[PET-MAD-S 1.6 (machine-learned potential)] TaS₂, sheet (remark: without LO-TO splitting): highest zone-center phonon = 363 cm⁻¹
[DFT (LDA)] TiNiSi₂ (No. 123), (001) biaxial strain, ε = +3% (remark: without LO-TO splitting): highest zone-center phonon = 412 cm⁻¹
[DFT-PBEsol] cubic Laves phase NaAu₂, (001) biaxial strain, ε = -1.5% (remark: without LO-TO splitting): highest zone-center phonon = 229 cm⁻¹
[DFT (LDA)] BN (P-6m2), +1% uniaxial strain along [11-20], other dimensions held (remark: without LO-TO splitting): highest zone-center phonon = 1400 cm⁻¹; vs experimental value: unstrained BN (hexagonal, AA' stacking, P63/mmc): highest zone-centre phonon 1367 cm⁻¹ (infrared spectroscopy)
[SevenNet-l3i5 (machine-learned potential)] TaVCo6 (P-6m2) (remark: without LO-TO splitting): highest zone-center phonon = 290 cm⁻¹
[DFT-PBEsol] LiCu₄BiO₄ (No. 5) (remark: without LO-TO splitting): highest zone-center phonon = 609 cm⁻¹
[SevenNet-0 (machine-learned potential)] Ca2Br3I (P-6m2) (remark: without LO-TO splitting): highest zone-center phonon = 205 cm⁻¹
[DFT-PBEsol] Cd₄S₂SeTe (No. 156) (remark: without LO-TO splitting): highest zone-center phonon = 285 cm⁻¹
[DFT-PBE] SrPd₂As₂ (No. 139), at 2 gigapascals (remark: without LO-TO splitting): highest zone-center phonon = 210 cm⁻¹
[DFT-PBEsol] AlBNSb (No. 25) (remark: without LO-TO splitting): highest zone-center phonon = 890 cm⁻¹
[MACE-MPA-0 (machine-learned potential)] RuCoPtSi₆ (No. 107) (remark: without LO-TO splitting): highest zone-center phonon = 341 cm⁻¹
[MACE-MPA-0 (machine-learned potential)] GeZrO₄ (No. 115) (remark: without LO-TO splitting): highest zone-center phonon = 670 cm⁻¹; vs experimental value: GeZrO4 (I41/a): highest zone-centre phonon 802 cm⁻¹ (powder, Raman spectroscopy)
[DFT-PBE] HfTiNi₂Sn₂ (No. 31) (remark: without LO-TO splitting): highest zone-center phonon = 257 cm⁻¹
[PET-OMat-S (machine-learned potential)] BaS (No. 194) (remark: without LO-TO splitting): highest zone-center phonon = 227 cm⁻¹; vs experimental value: BaS (Fm-3m): highest zone-centre phonon 150 cm⁻¹ (infrared reflection TO mode)
[PET-OMat-S+D3(BJ) (machine-learned potential)] ScCuTe₂ (No. 156), uniaxial [11-20] strain of -2% (remark: without LO-TO splitting): highest zone-center phonon = 239 cm⁻¹
[optB88-vdW] Ca₂H₂ClBr (No. 99) (remark: without LO-TO splitting): highest zone-center phonon = 1033 cm⁻¹